In the lab, Cu2GeSe3 (Cc) shows a volume of 21.48 Å³/atom (293 K, diffraction). According to PBE, orthorhombic Cu₂GeSe₃ [Imm2, #44] has an atomic volume of 22.5 Å^3/atom.
According to PET-OMat-S (machine-learned potential), RuNb₄VN₆ [P3m1, #156] has an atomic volume of 10.6 Å^3/atom.
At the PBEsol level, an isolated sheet of Si shows an in-plane ⟨Y2D⟩ of 70.22 N/m.
According to PBE, AuAg [R-3m, #166] has an atomic volume of 17.8 Å^3/atom.
Experiment gives TiO2 (P42/mnm) at ambient pressure a volume of 10.39 Å³/atom (300 K, diffraction). At the PBEsol level, rutile TiO2 [P42/mnm] (at 12 GPa) shows an atomic volume of 9.9 Å^3/atom.
At the HSE06 level, CoNi2TeO6 [R3] shows a net magnetization of 0.30 μB per atom.
In the lab, unstrained AlPO4 (P3121) shows a density of 2.57 g/cm³ (printed as specific gravity). In the lab, unstrained AlPO4 (berlinite, α-quartz type, P3121) shows a = 4.942, c = 10.97 Å. At the PBEsol level, berlinite (AlPO4) [P3121] (-1.5% uniaxial strain along [11-20]) shows a lattice parameter a of 4.979 Å, a cell length c of 11.04 Å, a calculated density of 2.585 g/cc, an average nearest-neighbor distance of 1.569 Å, a minimum first-shell distance around O of 1.533 Å and a first-shell O bond distance (max.) of 1.537 Å.
At the PBE+D3(BJ) level, SbNbBi₂I₂ [P-6m2, #187] shows an E_f of 0.05 eV/atom.